Computed values

NbWTe4, sheet, +3% biaxial strain in its plane | PET-OMAD-S (machine-learned potential) (remark: without LO-TO splitting) | maximum zone-center phonon frequency (no LO-TO splitting) 251 1/cm
ordered Si0.5Ge0.25Sn0.25 (space group R3m, #160), +0.8% strain applied along the [1-100] axis | GFN1-xTB (tight binding) (remark: without LO-TO splitting) | maximum zone-center phonon frequency (no LO-TO splitting) 379 1/cm
wurtzite GaN, biaxial ε_∥ = +2.4%, (11-20) plane | GGA-PBEsol (remark: without LO-TO splitting) | maximum zone-center phonon frequency (no LO-TO splitting) 641 1/cm; vs measured: unstrained GaN (P63mc): highest zone-centre phonon 692 cm⁻¹ (300 K, inelastic x-ray scattering)
NiCuAl2 (space group P4/mmm), -1% biaxial strain in the (100) plane | GGA-PBEsol (remark: without LO-TO splitting) | maximum zone-center phonon frequency (no LO-TO splitting) 365 1/cm
In2NP (space group P-4m2) | MACE-MPA-0 (machine-learned potential) (remark: without LO-TO splitting) | maximum zone-center phonon frequency (no LO-TO splitting) 403 1/cm
TaGe (space group F-43m, #216) | GGA-PBEsol (remark: without LO-TO splitting) | maximum zone-center phonon frequency (no LO-TO splitting) 244 1/cm
wurtzite MgO | GGA-PBEsol (remark: without LO-TO splitting) | maximum zone-center phonon frequency (no LO-TO splitting) 526 1/cm; vs measured: MgO (rocksalt, Fm-3m): highest zone-centre phonon 396 cm⁻¹ (single crystal, 300 K, infrared spectroscopic ellipsometry)
ordered CdS0.75Se0.25 (space group Pmm2, #25), biaxial ε_∥ = +0.8%, (001) plane | MACE-MPA-0 (machine-learned potential) (remark: without LO-TO splitting) | maximum zone-center phonon frequency (no LO-TO splitting) 263 1/cm
NbSiO4 (space group P2, #3) | MACE-MPA-0 (machine-learned potential) (remark: without LO-TO splitting) | maximum zone-center phonon frequency (no LO-TO splitting) 1013 1/cm
K2CdZnBi2 (space group P-6m2, #187) | WC (remark: without LO-TO splitting) | maximum zone-center phonon frequency (no LO-TO splitting) 167 1/cm
ordered ZnS0.5Te0.5 (space group P-4m2, #115), biaxial ε_∥ = -0.75%, (110) plane | Stillinger-Weber (force field) (remark: without LO-TO splitting) | maximum zone-center phonon frequency (no LO-TO splitting) 426 1/cm
TaSiC2 (space group P6_3mc, #186) | PET-OMat-S (machine-learned potential) (remark: without LO-TO splitting) | maximum zone-center phonon frequency (no LO-TO splitting) 722 1/cm